First-principles data

Task: estimate the GGA-PBEsol result for Sn4Pb2Se5Te (P3m1).
Answer: volume 28 Å³/atom

Task: estimate the rigid-ion Morse (force field) result for lime (CaO) (under an applied pressure of 12 GPa).
Answer: volume 13 Å³/atom
Measurements on CaO (Fm-3m) at ambient pressure find a volume of 13.94 Å³/atom (298 K, diffraction).

Task: estimate the PET-OMat-S (machine-learned potential) result for Y2MoO6 (yttrium molybdenum oxide) (I-42m).
Answer: volume 14 Å³/atom
Measurements on Y2MoO6 (C2/c) find a volume of 12.70 Å³/atom (diffraction).

Q: What does HSE give for Fe3RuPt4 (I4/mmm) (remark: not the ground state)?
A: The volume is 14 Å³/atom.

Q: What does GGA-PBEsol give for MgZn2O3 (magnesium zinc oxide) (P3m1) ((0001) plane strained biaxially by +1.5%)?
A: The volume is 12 Å³/atom.

Task: estimate the r²SCAN result for Zn2ZrO4 (zinc zirconium oxide) (Imma).
Answer: volume 12 Å³/atom

Task: estimate the r²SCAN+D4 result for Cu2AgPS4 (I-42m).
Answer: volume 18 Å³/atom

Task: estimate the HSE result for ScBiO3 (scandium bismuth oxide) (Cc).
Answer: volume 14 Å³/atom
Experiment gives ScBiO3 (C2) a volume of 13.73 Å³/atom (diffraction).

Task: estimate the LDA result for SnPb4S3Se2 (Imm2) ((100) plane strained biaxially by -1%).
Answer: volume 25 Å³/atom

Q: What does GGA-PBEsol give for HgCd2Mg2SeTe4 (Cm) ((010) plane strained biaxially by -1%)?
A: The volume is 32 Å³/atom.

Task: estimate the SevenNet-l3i5+D3(BJ) (machine-learned potential) result for Cs2LiAlCl6 (cesium lithium aluminum chloride) (Fm-3m) (under an applied pressure of 1.5 GPa).
Answer: volume 24 Å³/atom

Q: What does rev-vdW-DF2 give for Rb2LiIrBr6 (rubidium lithium iridium bromide) (P-3m1)?
A: The volume is 30 Å³/atom.

Q: What does r²SCAN give for Ga3InAs2Sb2 (R3m) ((11-20) plane strained biaxially by -1.5%)?
A: The volume is 27 Å³/atom.

Q: What does r²SCAN+rVV10 give for Hf2ZrTa3Ti6 (Cmmm)?
A: The volume is 19 Å³/atom.

Q: What does GGA-PBEsol give for BiInF6 (bismuth indium fluoride) (R-3) (remark: doubtful)?
A: The volume is 18 Å³/atom.

Q: What does PET-OMAD-S (machine-learned potential) give for Ba9Te2Se (C2/m)?
A: The volume is 54 Å³/atom.

Task: estimate the HSE result for InSH (P-6m2).
Answer: volume 14 Å³/atom

Q: What does PET-MAD-S 1.6 (machine-learned potential) give for B6P2AsSb3 (P3m1)?
A: The volume is 15 Å³/atom.

Task: estimate the HSE result for Ba2AuAs (barium gold arsenide) (Fm-3m).
Answer: volume 32 Å³/atom

Q: What does r²SCAN give for Cu3AuAg8 intermetallic (C2/m)?
A: The volume is 16 Å³/atom.

Q: What does GGA-PBEsol give for YIn2AlN4 (yttrium indium aluminum nitride) (Pm)?
A: The volume is 15 Å³/atom.

Q: What does LDA give for Ba2AuCu intermetallic (P4/mmm)?
A: The volume is 28 Å³/atom.

Q: What does PET-OMAD-S (machine-learned potential) give for A15 SnTa3?
A: The volume is 18 Å³/atom.
As measured, it has a volume of 18.36 Å³/atom (diffraction).

Task: estimate the HSE06+D3(BJ) result for TiZrSe4Br4 (C2).
Answer: volume 25 Å³/atom